Calculated properties

Br4Cl2Rb2Sn in I4/mmm was studied in AM05, where its cell volume per atom equals 34.7 A^3/atom.
wurtzite AlN in P63mc (+2% uniaxial strain along [11-20]) was studied in MEAM (force field), where its min. optical phonon freq. at Γ (imag. as negative) equals 198.7 cm⁻¹.
Within DFT (r2SCAN), Ba3HfSn2O9 in P4/mmm is found to have a theoretical direct band gap of 2.559 eV.
AlGaAs2 in P-4m2 (+1.6% biaxial strain in the (001) plane) was studied in PET-OMat-S (machine-learned potential), where its strain energy equals 3.850 meV/atom and its ⟨σ∥⟩ (tension positive) equals 1.600 GPa.
Within DFT (PBE), TaNb2CN2 in Imm2 (+2% biaxial strain in the (010) plane) is found to have a DOS near EF (about ±0.2 eV) of 0.289 states/eV per atom, a strain energy of 15.59 meV/atom and a ⟨σ∥⟩ (tension positive) of 10.83 GPa.
WReS4 in P-6m2 (at 2 GPa) was studied in r2SCAN+rVV10, where its DOS near EF (about ±0.2 eV) equals 0.523 states/eV per atom.
LuAuSn in P63mc was studied in WC, where its cell volume per atom equals 22.3 A^3/atom. When LuAuSn (F-43m) is measured, the volume is 23.58 Å³/atom (diffraction).
ZrTaNb4N6 in C2/m (at 5 GPa) was studied in DFT (PBEsol), where its DOS near EF (about ±0.4 eV) equals 0.320 states/eV per atom.
BN2Sb in R3m ((0001)-plane biaxial strain: -2.4%) was studied in DFT (LDA), where its theoretical band-gap energy equals 0.00 eV.
AsNb4P3 in C2 was studied in PET-OMat-S (machine-learned potential), where its G_VRH equals 99.92 GPa and its Young's modulus E in the Hill approximation equals 252.5 GPa.
GeSi in P6_3/mmc was studied in revPBE, where its average electron speed at the Fermi level equals 11.68 10⁵ m/s.
Co2Cu in I4/mcm was studied in MACE-MPA-0 (machine-learned potential) (remark: without LO-TO splitting), where its top zone-centre optical mode equals 370 cm⁻¹.
Cd4S3SnTe2 in I4mm (under 1.5 GPa) was studied in PET-OMat-S (machine-learned potential), where its cell volume per atom equals 24.5 A^3/atom.
Mo3S6Te2W in Imm2 was studied in r2SCAN+D3(BJ), where its theoretical band-gap energy equals 0.42 eV.
Within DFT (PBEsol), KLaZr2O6 in I-42m (-3.6% biaxial strain in the (001) plane) is found to have a cell volume per atom of 13.1 A^3/atom.
Within DFT (LDA), hexagonal close-packed Ir is found to have a cell volume per atom of 13.9 A^3/atom. Measurements on Ir (Fm-3m) find a volume of 14.15 Å³/atom (diffraction).
Within DFT (PBE), CNi2SiSm in Cmcm is found to have a formation enthalpy of -0.44 eV/atom.
γ-CuTi in P4/nmm (under uniaxial strain of -3% in the [001] direction, other dimensions fixed) was studied in LDA (VWN), where its DOS near EF (about ±0.2 eV) equals 0.597 states/eV per atom and its average electron speed at the Fermi level equals 3.710 10⁵ m/s.
orthorhombic BaO3Ti (under 6 GPa) was studied in rigid-ion Morse (force field) (remark: doubtful), where its cell volume per atom equals 12.4 A^3/atom. Experiment gives BaO3Ti (Amm2) at ambient pressure a volume of 12.87 Å³/atom (diffraction).
Within PET-OMat-S (machine-learned potential), HfSe4Sn in Cmmm is found to have a formation enthalpy of -0.66 eV/atom.
Cs2AgYCl6 in Fm-3m was studied in DFT (PBEsol), where its density equals 3.802 g/cm³, its average nearest-neighbor distance ⟨dNN⟩ equals 2.839 Å, its length of lattice vector a equals 10.57 Å and its ⟨dNN⟩ (Y site, 6-fold coordination) equals 2.606 Å. In the lab, Cs2AgYCl6 (Fm-3m) shows a = 10.693 Å (elpasolite (cubic K2NaAlF6 type), powder X-ray diffraction).
Ge2O6Sn in C222 was studied in PBE+D3 (remark: doubtful: it includes the strain energy of another functional's geometry), where its formation enthalpy equals -1.44 eV/atom.
Ga2Ge2Se5 in P-3m1 was studied in DFT (LDA), where its DOS near EF (about ±0.2 eV) equals 0.221 states/eV per atom.
Within PBE+D3(BJ), W2SSe3 in Pmn21 (-0.75% biaxial strain in the (001) plane) is found to have a distance from tungsten to the furthest atom in its first coordination sphere of 2.535 Å and a relative change in the (001) interplanar spacing of 0.289 %.